First-principles data

trigonal ordered MgPbSe₁.₅Te₀.₅ in P3m1, No. 156 | GGA-PBE | density 4.905 g/cm³ | mean distance to the nearest neighbour 2.763 Å | lattice constant a 4.508 Å | lattice constant c 15.91 Å | mean distance from the Pb site to its 4 nearest neighbours 2.998 Å
L12 NbRu₃ in Pm-3m, No. 221, under biaxial strain of -1.6% in the (001) plane | PBE+D3(BJ) | volume 14 Å³ per atom
tetragonal AlAuNi₆ in P4/mmm, No. 123 | revTPSS | magnetic moment 0.3 μB per atom
SnSiO4 in P2, -1.5% uniaxial strain along [100] | PBE+D3(BJ) | electron effective mass 0.48 electron masses
orthorhombic FeGe₂O₆Rb₂ in C222₁, No. 20 | PBE+U | magnetic moment 0.4 μB per atom
orthorhombic AlGaInP₃ in Imm2, No. 44, ε_biax = +2% in the (001) plane, all other strains zero | PBE+D3(BJ) | energy relative to the unstrained cell 9.257 meV/atom | mean in-plane stress, positive in tension 3.225 GPa
rhombohedral N₈Sn₃Zr₃ in R3, No. 146 | HSE06@PBE | computed smallest direct gap 2.098 eV
CaCu2O2 in I41/amd, +1.6% uniaxial strain along [110] | DFT-LDA | energy relative to the unstrained cell 0.668 meV/atom | uniaxial stress, positive in tension 1.100 GPa
GaN (gallium(III) nitride), two-dimensional (2D) nanosheet | GGA-PBEsol | electron affinity 3.1 eV
B2 PtTi in Pm-3m, No. 221 | GGA-PBEsol | density 13.03 g/cm³ | mean distance to the nearest neighbour 2.719 Å | lattice constant a 3.140 Å | mean distance from the Pt site to its 8 nearest neighbours 2.719 Å; vs experimental value: a = 3.192 Å (B2)
NaNbO3 in Amm2 | GGA-PBE (remark: doubtful) | hole mass (harmonic mean over directions) 1.605 m_e
monoclinic ordered ScCl₁.₅Br₁.₅ in Pm, No. 6 | PET-MAD-S 1.6 (machine-learned potential) | shear modulus (Hill average) 9.34 GPa | Young's modulus (Hill average) 22.16 GPa
WMoS4 in P-6m2, -1.5% biaxial strain in the (0001) plane | HSE06@PBE | computed band gap 1.3 eV; vs experimental value: unstrained WMoS4 (alloy, P63/mmc): band gap = 1.4 eV (photoluminescence at ambient conditions)
Hg2SSe in Cm, +2.4% biaxial strain in the (001) plane, other dimensions held | GGA-PBEsol | energy relative to the unstrained cell 10.05 meV/atom | mean in-plane stress, positive in tension 2.554 GPa
rock-salt bismuth monoselenide, at a pressure of 1 GPa | GGA-PBE | density of states within about 0.2 eV of the Fermi level 0.742 states/eV per atom | mean Fermi velocity 9.569 10⁵ m/s
rock-salt rubidium fluoride in Fm-3m, No. 225 | HSE06@PBE | computed band gap 7.6 eV; vs experimental value: band gap = 10.3 eV (rock salt, mostly low-temperature values)